DFT results

tetragonal CuCd2GaSe4 (No. 121) by PET-OMAD-S (machine-learned potential) -> volume 24.6 Å³ per atom
In4P3Sb (Pmm2) by hybrid DFT (HSE06) -> volume 27.8 Å³ per atom
RbBiTe2 (R-3m) by WC -> volume 37.7 Å³ per atom
tetragonal CdSnZn2Te4 (No. 82) by PBEsol+D3(BJ) -> volume 33.2 Å³ per atom
RbLi2BiBr3Cl3 (P1) by DFT (r2SCAN) -> volume 32.3 Å³ per atom
skippenite (Bi2Se2Te), under 1.5 GPa pressure by HSE06+D3(BJ) -> volume 28.0 Å³ per atom [lab value: Bi2Se2Te (R-3m) at ambient pressure: volume 29.43 Å³/atom (diffraction)]
tetragonal SnGe5Si2 (No. 82) by DFT (PBEsol) -> volume 23.3 Å³ per atom
B33 NiTi (Cmcm) by DFT (r2SCAN) -> volume 13.5 Å³ per atom [lab value: NiTi (P21/m): volume 13.70 Å³/atom (diffraction)]
cubic RuCuZn2 (No. 225) by WC -> volume 12.7 Å³ per atom
rhombohedral Cd3Zn2Se2Te3 (No. 160), (0001) plane strained biaxially by +1.5% by DFT (PBEsol) -> volume 29.7 Å³ per atom
trigonal K3H2F (No. 164) by DFT (r2SCAN) -> volume 21.0 Å³ per atom
rhombohedral KMg4Sb3 (No. 166), (0001) plane strained biaxially by +2% by hybrid DFT (HSE06) -> volume 31.5 Å³ per atom